Calculated properties

[DFT-PBEsol] CsI in Fm-3m, No. 225, +1% biaxial strain parallel to (111) (remark: without LO-TO splitting): highest zone-center phonon frequency = 61 cm-1; vs measured: unstrained CsI (Pm-3m): highest zone-centre phonon = 63.71 cm⁻¹ (measured phonon dispersion)
[DFT-PBEsol] LaNaO2 in R-3m, at 10 GPa (remark: without LO-TO splitting): highest zone-center phonon frequency = 575 cm-1
[PET-OMat-S (machine-learned potential)] TaNbCSi in R3m, No. 160 (remark: without LO-TO splitting): highest zone-center phonon frequency = 648 cm-1
[revTPSS] Lu4Bi3P in Pm-3m, No. 221 (remark: without LO-TO splitting): highest zone-center phonon frequency = 163 cm-1
[DFT-PBEsol] In2GaAlO6 in P-6m2, No. 187, +2.4% biaxial strain parallel to (0001) (remark: without LO-TO splitting): highest zone-center phonon frequency = 734 cm-1
[DFT-PBE] AlBP2 in P-4m2, No. 115 (remark: without LO-TO splitting): highest zone-center phonon frequency = 662 cm-1
[SevenNet-0 (machine-learned potential)] GdLuO3 in P3m1 (remark: without LO-TO splitting): highest zone-center phonon frequency = 507 cm-1
[GFN1-xTB (tight binding)] In2Ga3N5 in R3m (remark: without LO-TO splitting): highest zone-center phonon frequency = 504 cm-1
[r²SCAN+D3(BJ)-ATM] wurtzite BN, -0.8% biaxial strain parallel to (10-10) (remark: without LO-TO splitting): highest zone-center phonon frequency = 1159 cm-1; vs measured: unstrained BN (hexagonal, AA' stacking, P63/mmc): highest zone-centre phonon = 1366 cm⁻¹ (Raman spectroscopy)
[SevenNet-0 (machine-learned potential)] LaZrNO2 in Pmma (remark: without LO-TO splitting): highest zone-center phonon frequency = 847 cm-1
[PET-OMat-S (machine-learned potential)] La2VAlO6 in P4/mmm (remark: without LO-TO splitting): highest zone-center phonon frequency = 702 cm-1
[DFT-r2SCAN] Cd5MgS3Se3 in P3m1 (remark: without LO-TO splitting): highest zone-center phonon frequency = 366 cm-1
[PBE+D3(BJ)] TiMoS4 in P-6m2, No. 187 (remark: without LO-TO splitting): highest zone-center phonon frequency = 446 cm-1
[EAM (force field)] FePtAuNi in Pmmm (remark: not the ground state; without LO-TO splitting): highest zone-center phonon frequency = 221 cm-1
[DFT-PBE] ScTlS2 in P63/mmc, No. 194 (remark: without LO-TO splitting): highest zone-center phonon frequency = 348 cm-1
[rigid-ion Morse (force field)] MgZnO2 in R-3m, -0.5% uniaxial strain along [11-20] (remark: without LO-TO splitting): highest zone-center phonon frequency = 710 cm-1
[DFT-r2SCAN] LiOH in R3m, No. 160, under uniaxial strain of -1.5% in the [0001] direction (remark: without LO-TO splitting): highest zone-center phonon frequency = 3707 cm-1; vs measured: unstrained LiOH (P4/nmm): highest zone-centre phonon = 3678 cm⁻¹ (powder, infrared absorption)
[optB88-vdW] B2 NiAl in Pm-3m (remark: without LO-TO splitting): highest zone-center phonon frequency = 260 cm-1
[DFT-PBEsol] wurtzite AlAs in P63mc, -1.2% uniaxial strain along [11-20] (remark: without LO-TO splitting): highest zone-center phonon frequency = 360 cm-1; vs measured: unstrained AlAs (zinc blende, F-43m): highest zone-centre phonon = 363 cm⁻¹ (Raman)
[PET-OMAD-S (machine-learned potential)] Zn2STe in P-4m2, -2.25% biaxial strain in the (110) plane (remark: without LO-TO splitting): highest zone-center phonon frequency = 273 cm-1
[DFT-PBEsol] NaSn3 in Pm-3m, No. 221, under uniaxial strain of +1.2% in the [001] direction (remark: without LO-TO splitting): highest zone-center phonon frequency = 172 cm-1
[DFT-PBEsol] ThVB4 in Cmmm, No. 65 (remark: without LO-TO splitting): highest zone-center phonon frequency = 908 cm-1
[PET-MAD-S 1.6 (machine-learned potential)] YScGaN3 in C2/m (remark: without LO-TO splitting): highest zone-center phonon frequency = 743 cm-1
[DFT (LDA)] SnSi2 in I-4m2, No. 119, -1.6% biaxial strain parallel to (110) (remark: without LO-TO splitting): highest zone-center phonon frequency = 453 cm-1